crystal, symmetry, lab value, method, result
β-Ga2Se3, Cc, "Ga2Se3 (cubic, F-43m): formation enthalpy = -408.8 kJ/mol (298 K)", PBE, energy of formation -0.59 eV/atom
stibnite antimony trisulfide, -, volume = 24.37 Å³/atom (diffraction), HSEsol, volume 24.2 Å³/atom
monoclinic Na₃La₂(BO₃)₃, "C2, No. 5", -, r2SCAN, volume 12.5 Å³/atom
Cs2TlGaF6, R3, -, HSE06, theoretical band gap 6.67 eV
cubic LiCoBe₄ intermetallic, "F4̄3m, No. 216", -, r2SCAN, volume 8.9 Å³/atom
NaMnF3, P1, NaMnF3 (Pnma): volume = 12.76 Å³/atom (diffraction), HSE06, volume 13.5 Å³/atom
trigonal cerium aluminum silicide (CeAlSi₂), "P3̄m1, No. 164", -, r2SCAN, energy of formation -0.53 eV/atom
orthorhombic lithium hexafluorozirconate (Li₂ZrF₆), "Fddd, No. 70", -, r2SCAN, energy of formation -3.64 eV/atom